Calculated properties

r2SCAN gives AgCsSe (space group No. 63) a calculated electronic band gap of 2.19 eV.
N12 predicts that ordered PbSnSe$_{0.5}$S$_{1.5}$ (space group No. 65) (+1% uniaxial strain along [001]) has a strain energy E$_s$ of 0.418 meV per atom and a σ (uniaxial, tension positive) of 0.619 GPa.
HSE06 gives huanzalaite (WMgO$_4$) a calculated lowest direct band-gap energy E$_{dir}$ of 4.977 eV. In the lab, it shows an optical gap of 4.17 eV (at an unstated temperature, by ultraviolet–visible spectroscopy, on a sample made by solid-state reaction).
PET-MAD-S 1.6+D3(BJ) (machine-learned potential) gives Bi$_2$CdS$_4$ (space group No. 166) a ΔH$_f$ of -0.60 eV per atom.